## wurtzite BeSe (P63mc)
r²SCAN results
mean atomic volume: 17.3 Å3/atom

## MgTe (Fm-3m)
r²SCAN results
mean atomic volume: 26.3 Å3/atom
experiment: MgTe (P63mc): volume 32.42 Å³/atom (diffraction)

## BaSrPd2Ge6 (Amm2)
SevenNet-l3i5 (machine-learned potential) results
G_Hill: 17.10 GPa
VRH-averaged elastic modulus E: 46.99 GPa
highest Γ-point phonon frequency of the simulation cell: 187.1 cm-1
mixing enthalpy with respect to I4mm BaPdGe3 and I4mm SrPdGe3: 1.463 meV atom⁻¹
Poisson's ratio from the Hill-averaged bulk and shear moduli: 0.374
longitudinal acoustic velocity (polycrystalline average): 3.584 km/s

## PdLa2Te (R-3m)
PET-OMat-S (machine-learned potential) results
remark: without LO-TO splitting
highest phonon wavenumber at q = 0 (without LO–TO splitting): 123 cm-1

## SrCu2SiTe4 (I222)
optB88-vdW results
formation enthalpy: -0.45 eV/atom

## SnGaMn (I4mm), (001) in-plane biaxial strain of +1.5%, no out-of-plane cell relaxation
PBEsol+DMFT results
max. long-lived d moment (PM state): 3.249 μB
largest instantaneous d-shell moment m_inst: 3.454 μB

## 2H-TaSe2 (P63/mmc), +0.8% uniaxial strain along [1-100]
rev-vdW-DF2 results
mean atomic volume: 22.7 Å3/atom
experiment: unstrained TaSe2 (P63/mmc): volume 21.58 Å³/atom (diffraction)

## TiPt2S2Se4 (P3m1), at 2 GPa
BEEF-vdW results
calculated band gap: 0.00 eV